Simulation summary

DFT (LDA) run on RuO4 (I-42m), at 6 GPa finished: cell volume per atom = 12 Å³/atom
RPA@r2SCAN run on LaIr (P6₃/mmc) (remark: doubtful: it includes the strain energy of another functional's geometry) finished: formation energy = -0.6 eV per atom
MS-B86bl run on Pt₃Sb (P6₃/mmc) finished: density of states within about 0.2 eV of the Fermi energy = 0.735 states/eV per atom
DFT (r2SCAN) run on Ge₆SiC (P3m1), under biaxial strain of +1.5% in the (0001) plane finished: lattice constant a = 3.870 Å, c = 12.49 Å, crystallographic density Dx = 4.878 g/cm^3, mean nearest-neighbour distance = 2.280 Å, minimum first-shell distance around Si = 2.378 Å, maximum first-shell bond length around silicon = 2.391 Å
OFR2 run on Ca₂Ru₂GaSi (P4mm) finished: cell volume per atom = 20 Å³/atom
DFT (r2SCAN) run on Ca₂Pd₄SiGeAs₂ (Amm2) (remark: without LO-TO splitting) finished: highest optical phonon frequency at Γ = 343 1/cm
WC run on AlBP₂ (R3m) finished: calculated bandgap energy = 0.4 eV
DFT-PBEsol run on Cs₂TiF₄Cl₂ (C2/m), under biaxial strain of -0.8% in the (001) plane finished: lowest ω_opt(Γ) (< 0 if imaginary) = 47.27 1/cm, one-third of the trace of the high-frequency dielectric tensor = 2.408, long-wavelength refractive index n∞ averaged over polarisation directions = 1.552
DFT-PBEsol run on ruthenium(IV) oxide (P4₂/mnm) finished: cell volume per atom = 10 Å³/atom [experimental value: volume = 10.46 Å³/atom (diffraction)]
DFT-PBEsol run on CsGaGeBrCl₅ (P1) (remark: without LO-TO splitting) finished: highest optical phonon frequency at Γ = 285 1/cm
DFT-PBEsol run on KNaZnS₂ (C2/c) (remark: without LO-TO splitting) finished: highest optical phonon frequency at Γ = 331 1/cm
B3LYP run on ZnHg₃Te₄ (R3m) finished: calculated minimum direct energy gap = 0.450 eV